Ga2InSn(100) surface (space group P4/nmm, no. 129), slab thickness = 4.9 Å by r2SCAN meta-GGA (remark: doubtful) → density of states within about 0.2 eV of the Fermi level 0.465 states/eV per atom
N6Ta3TiW2 (space group P3m1, no. 156), substitutional P impurity at the N site (site 4 of 6), 5.56% P doping by PBEsol+DMFT → largest lasting moment of a d shell in the paramagnet 0.216 μB, largest instantaneous moment of a d shell 1.393 μB
Al2AsSb(11-20) surface (space group P3m1, no. 156), slab thickness = 10.4 Å by DFT-LDA (remark: doubtful: it includes the strain energy of another functional's geometry) → surface energy 0.6 J/m2
O4WY(010) surface (space group Cmmm, no. 65), slab thickness = 3.4 Å by DFT-LDA → density of states within about 0.2 eV of the Fermi level 0.588 states/eV per atom
KPZn (space group P6_3/mmc, no. 194) by rVV10 → volume 25 Å³/atom; vs experimental value: volume = 24.48 Å³/atom (diffraction)
GdRhSi (space group Pnma, no. 62) by HSE06 hybrid DFT → net moment 2.4 μB/atom
MgRh2BiO6 (space group R3) by HSE06 hybrid DFT (remark: doubtful: the average over energy may be far from the value at the Fermi level itself, and can even change the other way) → density of states within about 0.4 eV of the Fermi level 0.241 states/eV per atom
Cd2Cu3MgY3 (space group Amm2, no. 38) by DFT-LDA → density of states within about 0.4 eV of the Fermi level 0.759 states/eV per atom
Ir8Nb(110) surface (space group I4/mmm, no. 139), slab thickness = 5.8 Å by DFT-LDA → work function 5.1 eV
Ba4Pd3Cu (space group Pmm2), Li substituting for Pd (site 1 of 3), 1 in 12 by r2SCAN+rVV10 → density of states within about 0.4 eV of the Fermi level 0.504 states/eV per atom
InPd6Ti (space group P4/mmm, no. 123), substitutional vanadium impurity at the Ti site, substituted fraction x = 1/4 by MACE-MPA-0 (machine-learned potential) → substitution energy 1.6 eV
strontium orthogermanate (Sr2GeO4) (space group Ama2, no. 40) by GW (G₀W₀@r2SCAN) → calculated widest gap near the Fermi level 5.317 eV, calculated gap between filled and empty levels 5.317 eV
Al3As2In3P4 (space group P3m1, no. 156) by DD-PBE0 → calculated widest gap near the Fermi level 1.628 eV, calculated gap between filled and empty levels 1.628 eV
AgCu2PS4 (space group Pmn21), Sn substituting for S (site 1 of 3), 1 in 16 by r2SCAN0 → calculated gap between filled and empty levels 1.303 eV
AgBiSe3Sr(010) surface (space group P2_1/m, no. 11), slab thickness = 4.2 Å by HISS+SOC → electron affinity 3.5 eV
Hf2S4Se2Ta (space group P-1, no. 2), substitutional Cl impurity at the Se site, substituted fraction x = 1/8 by rev-vdW-DF2 → density of states within about 0.4 eV of the Fermi level 0.300 states/eV per atom
Y8Ge5Te (space group I-4) by HSE06 hybrid DFT → density of states within about 0.4 eV of the Fermi level 0.617 states/eV per atom
FeO8RbS2 (space group P-3, no. 147), substitutional N impurity at the O site (4-fold site), substituted fraction x = 1/24 by GGA-PBEsol (remark: not the ground state) → net spin moment of the cell 16 μB, largest spin moment on one atom 3.928 μB
Cr2CoB2 (space group P4/mbm), neutral Co vacancy, 40-atom cell by r2SCAN+rVV10 → density of states within about 0.4 eV of the Fermi level 0.535 states/eV per atom, spin polarisation near the Fermi level 44.93 %, net spin moment of the cell 34.17 μB, largest spin moment on one atom 1.744 μB
nickel trialuminide (NiAl3) (space group Pnma, no. 62), (001) face, slab thickness = 12.0 Å by r2SCAN meta-GGA → mean distance to the nearest neighbour 2.385 Å, distance between the film's outermost nuclei 10.32 Å, shortest distance between two atoms 2.289 Å
In6GaSb7 (space group P1), neutral O interstitial, 28-atom cell by HSE06 hybrid DFT → calculated widest gap near the Fermi level 0.459 eV, calculated gap between filled and empty levels 0.459 eV
Co2P2Y (space group P4/nmm, no. 129) by PBEsol+DMFT → largest lasting moment of a d shell in the paramagnet 0.331 μB, largest instantaneous moment of a d shell 1.417 μB
CHo2N2O2 (space group P-3m1, no. 164) by GGA-PBEsol → calculated widest gap near the Fermi level 0.445 eV, calculated gap between filled and empty levels 0.445 eV
SSe3SiSn2 (space group Cm, no. 8) by GGA-PBEsol → volume 28 Å³/atom